[r2SCAN+D4] LiOH·H2O (C2/m): theoretical E_g (direct) = 5.70 eV
[r2SCAN+rVV10] LaAgSnSe3 (P3m1): volume = 26.8 A^3/atom
[HSEsol] CsNa2Sb3Zn3 (P-62m, #189): net spin moment = 0.00 μB/atom
[HSEsol] CsNa3CdTe3 (Pmm2): volume = 34.7 A^3/atom
[r2SCANh] P2S6Si3 (I-43m, #217): theoretical E_g (direct) = 3.83 eV, crystallographic density D_x = 2.22 g cm⁻³, signed distance to the hull of all other phases (positive above) = 56 meV per atom
[r2SCAN+U fit to orders] F3Mn2O (Cmcm, #63), transition: Curie: Curie temperature T_C in the mean-field approximation (energy-mapping method) = 311 K, Weiss constant from a fit to ordered spin states = 276 K, spin-wave bandwidth (total-energy mapping method) = 70 meV, spin stiffness D (fit to magnetic orderings) = 35 meV Å²
[r2SCAN+rVV10] BaFe2O4·H2O (Cm, #8): volume = 12.1 A^3/atom
[r2SCAN meta-GGA] Co3Cu3O8 (C222_1, #20): crystallographic density D_x = 6.15 g cm⁻³, signed distance to the hull of all other phases (positive above) = 41 meV per atom, energy of cohesion = 4.49 eV/atom
[r2SCAN meta-GGA] CoLaSi (I4_1md, #109): E_f = -0.49 eV/atom
[r2SCAN meta-GGA] CoGa8Gd2 (P4/mmm, #123): largest local moment = 7.10 μ_B, saturation magnetisation μ_0M_s = 0.00 T, Fermi-level spin polarization magnitude = 0.0 %, FM stabilisation energy against the most favourable competing order = -24 meV per magnetic atom
[HSEsol] Cl3SbSr3 (Pm-3m, #221): net spin moment = 0.00 μB/atom
[r2SCAN meta-GGA] As4Co4Sc3 (Immm, #71): theoretical bandgap = 0.00 eV
[rev-vdW-DF2] KAuTe (Pmma): volume = 35.6 A^3/atom; vs experiment: KAuTe (P63/mmc): volume = 30.36 Å³/atom (diffraction)
[r2SCAN meta-GGA] Mg2SiO4 (Imma): net spin moment = 0.00 μB/atom
[r2SCAN+rVV10] CrLi2MoO4 (Pmc2_1, #26): theoretical bandgap = 0.00 eV
[r2SCAN meta-GGA] GdN2Ti (R-3m, #166): bulk modulus K = 215 GPa
[DFT (PBE)] NaDyPt4 (F-43m): E_f = -0.81 eV/atom
[PET-MAD, harmonic (on a structure that the potential relaxed and DFT didn't)] CsF2O2V (Amm2, #38): MLIP-predicted lowest ω_opt(Γ) (< 0 if imaginary) = 80 cm-1, ω_max(Γ) (MLIP, no LO-TO splitting) = 901 cm-1, lowest vibrational wavenumber among modes that double the unit cell (machine-learned force field, negative when imaginary) = 18 cm-1, largest imaginary phonon frequency from a machine-learning potential (given as negative, 0 if none) = 0 cm-1, upper limit of the phonon spectrum predicted by an ML potential = 1010 cm-1, mean phonon frequency ⟨ω⟩ (MLIP) = 322 cm-1
[r2SCAN meta-GGA] GeIrMn (P4/nmm, #129): volume = 16.1 A^3/atom
[r2SCAN+rVV10] Cl4CuLi (P-1, #2): crystallographic density D_x = 2.90 g cm⁻³, signed distance to the hull of all other phases (positive above) = 90 meV per atom, energy of cohesion = 2.89 eV/atom
[r2SCAN+rVV10] Cs2F6Pb (P-3m1, #164): E_f = -2.71 eV/atom
[DFT (PBE)] Cr2KMnTe3 (P2_1/m, #11): E_f = -0.35 eV/atom
[r2SCAN meta-GGA] C4NiZr3 (Immm, #71): net spin moment = 0.05 μB/atom
[r2SCAN meta-GGA] NiSr5Zn4 (P-1, #2): E_f = -0.15 eV/atom